First-principles data

[r2SCAN meta-GGA] SrGaSn3 in I4mm, #107: E_form = -0.3 eV/atom
[DFT (PBEsol)] AuGaSe2 in C2, #5: lowest optical-branch frequency at the BZ center (negative for an imaginary mode) = 49.40 cm⁻¹, average ε∞ = 10.80, isotropically averaged refractive index n(λ → ∞) = 3.286
[HSE06 hybrid DFT] Li2Tl2STe3 in C2, #5, under biaxial strain of -1% in the (001) plane: volume = 31 Å3/atom
[DFT-LDA] Zr5Cr in Cmmm, #65: magnetic moment per atom = 0.2 Bohr magnetons per atom
[DFT (PBEsol)] CaF2-type cobalt disilicide, under biaxial strain of +1% in the (111) plane: basal-plane ρe-ph at 300 K = 9.647 μΩ-cm, phonon resistivity ρph parallel to c at T = 300 K = 9.519 μΩ-cm, λe-ph = 0.392, mean free path le of conduction electrons at 300 K = 10.33 nm; vs experiment: unstrained CoSi2 (fluorite, Fm-3m): resistivity = 15 μΩ cm (298 K, approximate)
[PET-OMAD-S (machine-learned potential)] SnSTe in F-43m, #216: lowest optical-branch frequency at the BZ center (negative for an imaginary mode) = 40.09 cm⁻¹
[rev-vdW-DF2] CuIn3N2S2 in P-4m2, #115: lowest optical-branch frequency at the BZ center (negative for an imaginary mode) = 58.58 cm⁻¹
[r2SCAN meta-GGA] Y6Co4NiPd in I4/mmm, #139, +2.4% uniaxial strain parallel to [100]: unit-cell parameter c = 20.27 Å, ρ_calc = 6.467 g cm⁻³, mean nearest-neighbour (NN) spacing = 2.912 Å, minimum first-shell coordination distance d_min of Pd = 2.954 Å, distance from Pd to its farthest first-shell neighbor = 3.012 Å, mean lateral strain ε_lat = -0.591 %
[MACE-MPA-0 (machine-learned potential)] Ir4CuAl3 in P4/mmm: bulk modulus = 255 GPa
[PET-MAD-S 1.6 (machine-learned potential)] Ag3AuSe2 in R32, #155, -1% uniaxial strain parallel to [11-20]: lowest optical-branch frequency at the BZ center (negative for an imaginary mode) = 51.80 cm⁻¹
[N12-SX] LaCoAl5 in P4/mmm, #123, external pressure of 4.5 GPa: D(E) averaged from about 0.2 eV below to about 0.2 eV above EF = 0.205 states/eV per atom
[BLYP] ordered Hf0.5Zr0.5Rh3 in P4/mmm, #123: E_form = -0.7 eV/atom
[r2SCAN meta-GGA] LiAg2Ga3O6 in C2/m, #12: calculated bandgap energy = 1.7 eV
[DFT (PBEsol)] AgLaZnIn2 in I4mm, #107: basal-plane ρλ = 12.32 10⁻¹⁶ Ω m², bulk resistivity × MFP, c direction = 16.82 10⁻¹⁶ Ω m², ν (Hill average) = 0.309, longitudinal sound velocity vl (polycrystalline) = 3.839 km/s, speed of sound (shear waves, polycrystal) = 2.019 km/s, Debye temperature derived from elastic moduli = 237.1 K
[MEAM (force field)] MnFeNi10 in C2/m, #12 (remark: without LO-TO splitting): highest Γ-point phonon frequency = 312 cm⁻¹
[r2SCAN meta-GGA] MgTaZn in P4/nmm, #129: ρ_calc = 8.608 g cm⁻³, mean nearest-neighbour (NN) spacing = 2.835 Å, length of lattice vector a = 2.856 Å, unit-cell parameter c = 12.80 Å, average of the 13 shortest interatomic distances from the Ta site = 3.000 Å
[r2SCAN+SOC] Zr3Ti3Sn2Si in P-62m, #189: volume = 20 Å3/atom
[LAK] Ag2ZnSnS3Se in Cm, #8: CBM effective mass = 0.16 mₑ
[HSE06+D3(BJ)] In4TeSe2S in Cm, -3% biaxial strain in the (100) plane: calculated lowest direct bandgap = 1.690 eV, strain-induced change in total energy = 14.93 meV atom⁻¹, average in-plane stress (σxx + σyy)/2 (tensile > 0) = -2.880 GPa
[HSE06 hybrid DFT] SnSSe in I41md, #109: calculated bandgap energy = 1.4 eV; vs experiment: SnSSe (alloy, P-3m1): band gap = 1.59 eV (nanostructure, diffuse reflectance)
[r2SCAN meta-GGA] Cu2ZnIn2Se4S in Cm, #8: E_form = -0.6 eV/atom
[PET-OMat-S (machine-learned potential)] BaNiZnAl2 in I4mm, #107 (remark: without LO-TO splitting): highest Γ-point phonon frequency = 259 cm⁻¹
[r2SCAN meta-GGA] InHCl in I4/mmm, #139, external pressure of 2 GPa (remark: doubtful: two programs disagree under PBEsol; without LO-TO splitting): highest Γ-point phonon frequency = 4336 cm⁻¹
[DFT (PBEsol)] K3F2Br in Immm, +3% uniaxial strain along [100]: static k value = 6
[optB88-vdW+U] BeZn4Se3Te2 in Imm2, #44: CBM effective mass = 0.13 mₑ
[PBEsol+D3(BJ)] γ-indium monoselenide: lowest optical-branch frequency at the BZ center (negative for an imaginary mode) = 37.48 cm⁻¹
[PET-OMAD-S (machine-learned potential)] Na2PbSe2 in P-3m1, #164: E_form = -0.8 eV/atom
[r2SCAN+SOC] Ga5N2As3 in Imm2, #44, using the Ga5N2P3 cell parameters: calculated bandgap energy = 0.0 eV
[BEEF-vdW] Ba2HfFeO6 in Fm-3m, #225: lowest optical-branch frequency at the BZ center (negative for an imaginary mode) = 121.3 cm⁻¹
[DFT (PBEsol)] t-zirconia, under biaxial strain of -2% in the (100) plane: lowest optical-branch frequency at the BZ center (negative for an imaginary mode) = 109.9 cm⁻¹, isotropic average of the lattice thermal conductivity tensor at 300 K = 7.149 W/(m·K), κL perpendicular to c at 300 K = 8.007 W/(m·K), c-axis κ_lat at 300 K = 5.434 W/(m·K), direction-averaged lattice contribution to the thermal conductivity at 300 K with every element isotopically pure = 7.181 W/(m·K); vs experiment: unstrained ZrO2 (tetragonal, P42/nmc): thermal conductivity = 3 W/(m K) (ceramic, yttria-stabilised (Y-TZP)), thermal conductivity = 2.5 W/(m K) (ceramic, 293 K, Y2O3-stabilised (Y-TZP))
[r2SCAN meta-GGA] YMnFeGe2 in I-4m2: calculated bandgap energy = 0.0 eV
[PET-MAD-S 1.6 (machine-learned potential)] Sr3Ag2PdZn3Ga3 in Cm, #8: bulk modulus = 49 GPa